DFT results

Compound & Space group & Case & Method & Remark & Result & experimental value \\
\hline
Zn$_{2}$BeMnO$_{4}$ & No. 121 & -1.6% strain applied along the [110] axis & r2SCAN & - & largest spin moment on one atom 4.166 μB; energy relative to the unstrained cell 1.230 meV/atom; uniaxial stress, positive in tension -2.304 GPa & - \\
Cr$_{2}$Sr$_{3}$O$_{6}$ & No. 139 & - & BEEF-vdW & - & largest spin moment on one atom 2.685 μB & - \\
RuLaBa$_{2}$O$_{6}$ & No. 148 & +2% strain applied along the [11-20] axis & optB88-vdW & not the ground state & largest spin moment on one atom 1.959 μB & unstrained RuLaBa2O6 (P-1): ordered moment = 1.96 μB (powder, for Ru, neutron diffraction) \\
MnIn2S2Se2 & P1 & on the lattice of MnGa2S2Se2 & M08-HX & - & largest spin moment on one atom 4.461 μB & - \\
NaMoAl2F6 & Fm-3m & on the lattice of NaMoTl2F6 & r2SCAN+rVV10 & - & largest spin moment on one atom 1.952 μB & - \\
orthorhombic CuGeO3 & Pmma & -1.5% uniaxial strain along [010], other dimensions held & r2SCAN+D3(BJ) & not the ground state & largest spin moment on one atom 0.712 μB; energy relative to the unstrained cell 2.887 meV/atom; uniaxial stress, positive in tension -5.295 GPa & - \\
VNbF$_{6}$ & No. 139 & - & OFR2 & - & largest spin moment on one atom 2.359 μB & - \\
CoY$_{6}$O$_{12}$ & No. 148 & - & HSE06 & doubtful: the run may have ended in a false, metastable or unconverged electronic or spin state & largest spin moment on one atom 2.089 μB & - \\
Cs2MoOBr5 & I4mm & - & PBEsol+U & - & largest spin moment on one atom 0.965 μB & - \\
VSnHf$_{2}$O$_{8}$ & No. 35 & - & PBEsol+SOC & - & largest spin moment on one atom 0.961 μB; largest orbital moment on one atom, in size 0.032 μB & - \\
GdSeF & No. 129 & at the lattice parameters of GdSF & B3LYP & - & largest spin moment on one atom 6.856 μB & - \\
Er$_{2}$Ba$_{2}$O$_{5}$ & No. 12 & +0.75% (010) biaxial strain & r2SCAN & - & largest spin moment on one atom 2.927 μB & - \\
Ta$_{2}$MnO$_{6}$ & No. 12 & at the lattice parameters of MnV$_{2}$O$_{6}$ & r2SCAN+rVV10 & - & largest spin moment on one atom 4.189 μB & - \\
Ca4CdCuO6 & C2/m & - & v2-sregTM & - & largest spin moment on one atom 0.525 μB & - \\
SrLaFe2O6 & Fm-3m & - & M06-SX & - & largest spin moment on one atom 4.067 μB & - \\
WMoY$_{2}$O$_{8}$ & No. 5 & - & HSE03 & - & largest spin moment on one atom 1.139 μB & - \\
OsCsF$_{6}$ & No. 166 & at the lattice parameters of FrOsF$_{6}$ & mBJ & - & largest spin moment on one atom 2.604 μB & - \\
NiMg$_{3}$O$_{4}$ & No. 221 & -3% strain applied along the [110] axis & PBEsol+SOC & - & largest spin moment on one atom 1.221 μB; largest orbital moment on one atom, in size 0.114 μB & - \\
Sc3TiIn4 & I4/mmm & on the lattice of LuSc3In4 & PBEsol & doubtful: two programs disagree under PBEsol & largest spin moment on one atom 1.067 μB & - \\
FeGa2Te4 & P-42m & -2.4% uniaxial strain along [001] & HSE06 & not the ground state & largest spin moment on one atom 3.604 μB; energy relative to the unstrained cell 2.086 meV/atom; uniaxial stress, positive in tension -0.869 GPa & - \\
RhBaPO$_{6}$ & No. 149 & - & HSE06 & - & largest spin moment on one atom 1.011 μB & - \\
PtNiF$_{6}$ & No. 148 & -1.5% (10-10) biaxial strain & HSE06 & - & largest spin moment on one atom 1.800 μB; energy relative to the unstrained cell 1.618 meV/atom; mean in-plane stress, positive in tension -1.380 GPa & - \\
InGaAlVAs4 & Pm & +2.4% uniaxial strain along [100], other dimensions held & r2SCAN & - & largest spin moment on one atom 1.947 μB; energy relative to the unstrained cell 4.796 meV/atom; uniaxial stress, positive in tension 2.598 GPa & - \\
GaVO$_{3}$ & No. 148 & - & MS-B86bl & - & largest spin moment on one atom 1.851 μB & - \\